Simulation summary

hybrid DFT (HSE06) run on I-AuBr finished: calculated electronic band gap = 2.57 eV
DFT (PBEsol) run on (100) GaInN₂ surface (Pmn2₁), d_slab = 8.4 Å finished: calculated electronic band gap = 0.81 eV; vs experiment: In0.5Ga0.5N (alloy, wurtzite, P63mc): band gap = 1.75 eV (film, 295 K, optical absorption)
DFT (PBEsol) run on (0001) beta-Si₃N₄ surface (P6₃/m), d_slab = 5.8 Å finished: calculated electronic band gap = 2.31 eV; vs experiment: bulk Si3N4 (amorphous): band gap = 5.0 eV (stoichiometric)
rev-vdW-DF2 run on kesterite SnZnCu₂Se₄ finished: calculated electronic band gap = 0.00 eV; vs experiment: band gap = 0.96 eV (300 K, direct, optical absorption)